Simulation summary

DFT (PBEsol) predicts that ordered Ta$_{0.5}$Nb$_{0.5}$Co$_3$ in P$\bar{6}$m2, #187 (+3.6% [1$\bar{1}$00] uniaxial strain) has a volume per atom of 12 Å³/atom.
PET-OMat-S (machine-learned potential) predicts that Tc$_2$Al in I4/mmm, #139 has a volume per atom of 14 Å³/atom.
PBE+D3(BJ) predicts that NaSbBr2Cl2 in Pm (+2% biaxial strain in the (100) plane) has a volume per atom of 30 Å³/atom.
DFT-LDA gives PdMoTe$_4$ in P$\bar{3}$m1, #164 (under 1.5 GPa) a volume per atom of 24 Å³/atom.
MACE-MPA-0 (machine-learned potential) gives CaCu$_2$O$_2$ in I4$_1$/amd, #141 (-0.8% [110] uniaxial strain) a volume per atom of 14 Å³/atom.
DFT (PBE) predicts that In2BPSb2 in P3m1 has a volume per atom of 27 Å³/atom.
GFN1-xTB (tight binding) gives GaAlP2 in P3m1 (at 8 GPa) a volume per atom of 20 Å³/atom.
Measurements on MoS2 (R3m) find a volume of 17.68 Å³/atom (diffraction). rVV10 predicts that rhombohedral molybdenum disulphide has a volume per atom of 18 Å³/atom.
Experimentally, unstrained GeO2 (P42/mnm) has a volume of 9.21 Å³/atom (diffraction). PET-OMat-S (machine-learned potential) predicts that rutile GeO2 in P42/mnm (+2.25% biaxial strain in the (001) plane) has a volume per atom of 10 Å³/atom.
PET-OMat-S (machine-learned potential) predicts that Co2Ag2In3Al3 in Pm (-1.5% biaxial strain in the (001) plane) has a volume per atom of 18 Å³/atom.
MACE-MPA-0 (machine-learned potential) gives SnCSi2O8 in C2 a volume per atom of 13 Å³/atom.
EAM (force field) gives Fe$_2$Co$_3$Ni$_3$ in Pmmm, #47 a volume per atom of 11 Å³/atom.
PET-OMAD-S (machine-learned potential) predicts that Ga4SbP3 in P-43m has a volume per atom of 22 Å³/atom.
PET-OMAD-S (machine-learned potential) gives Ta$_4$NbVN$_6$ in P$\bar{6}$, #174 a volume per atom of 11 Å³/atom.
In the lab, unstrained H3TeCCl3 (P21/c) shows a volume of 18.84 Å³/atom (diffraction). PET-MAD-S 1.6+D3(BJ) (machine-learned potential) predicts that H3TeCCl3 in P21/c (+2% uniaxial strain along [010]) has a volume per atom of 19 Å³/atom.
PET-OMat-S (machine-learned potential) gives KTlH$_4$N$_2$ in Pm, #6 a volume per atom of 15 Å³/atom.
DFT (PBE) predicts that ScCu$_2$GaO$_4$ in P$\bar{3}$m1, #164 (under 3 GPa) has a volume per atom of 12 Å³/atom.
rev-vdW-DF2 gives manganese phosphorus triselenide (MnPSe$_3$) in C2/m, #12 a volume per atom of 23 Å³/atom.
DFT (PBEsol) predicts that CdHgSnTe4 in I-4 has a volume per atom of 34 Å³/atom.
As measured, unstrained HfO2 (P21/c) has a volume of 11.53 Å³/atom (diffraction). DFT-LDA predicts that cotunnite hafnia (biaxially strained by +1% in the (010) plane) has a volume per atom of 10 Å³/atom.
DFT (r2SCAN) gives IrCo$_3$GeSi$_3$ in R3, #146 (under 7.5 GPa) a volume per atom of 11 Å³/atom.
DFT-LDA gives La$_2$ScAlO$_6$ in P$\bar{6}$m2, #187 a volume per atom of 14 Å³/atom.
PET-OMat-S (machine-learned potential) predicts that Bi$_2$FeAlO$_6$ in R3, #146 (biaxially strained by -1% in the (0001) plane) (remark: not the ground state) has a volume per atom of 12 Å³/atom.
PBE+U gives PbVP$_2$O$_8$ in C2/c, #15 a volume per atom of 14 Å³/atom.
DFT (PBEsol) predicts that Co$_2$NiSi$_6$ in Cmcm, #63 has a volume per atom of 13 Å³/atom.
MACE-MPA-0 (machine-learned potential) gives NbWSi$_4$ in P2$_1$/m, #11 (biaxially strained by -1.2% in the (001) plane) a volume per atom of 14 Å³/atom.
As measured, ZnO (P63mc) has a volume of 11.90 Å³/atom (298 K, diffraction). PBE+D3(BJ) predicts that rock-salt ZnO in Fm-3m has a volume per atom of 10 Å³/atom.
DFT (PBEsol) predicts that B4 magnesium selenide (biaxially strained by +4.5% in the (11$\bar{2}$0) plane) has a volume per atom of 27 Å³/atom.
When unstrained BaTiO3 (P4mm) is measured, the volume is 12.86 Å³/atom (diffraction). DFT (r2SCAN) gives tetragonal BTO (+0.5% [100] uniaxial strain) a volume per atom of 13 Å³/atom.
PET-OMAD-S (machine-learned potential) gives Ti$_2$Al$_3$C$_4$ in P6$_3$/mmc, #194 a volume per atom of 11 Å³/atom.
PBE+D3 predicts that Ag3PO3 in R3c has a volume per atom of 14 Å³/atom.
DFT (PBEsol) predicts that ordered Zr$_2$Al$_{0.5}$In$_{0.5}$ in P$\bar{6}$m2, #187 has a volume per atom of 21 Å³/atom.